DFT results

DFT (LDA) gives TaScBa2O6 (space group P4/mmm, No. 123) a calculated Eg^dir of 1.189 eV. Experiment gives TaScBa2O6 (Fm-3m) a band gap of 4.66 eV (powder, diffuse reflectance). HSE06@PBE predicts that Hf2YKO6 (space group P4/mmm, No. 123) has a calculated Eg^dir of 5.240 eV. DFT-PBEsol predicts that double perovskite cesium sodium scandium chloride (space group Fm-3m, No. 225) has a calculated Eg^dir of 3.959 eV. DFT (r2SCAN) gives Ga2Al2GeO8 (space group C2/m) a calculated Eg^dir of 3.966 eV.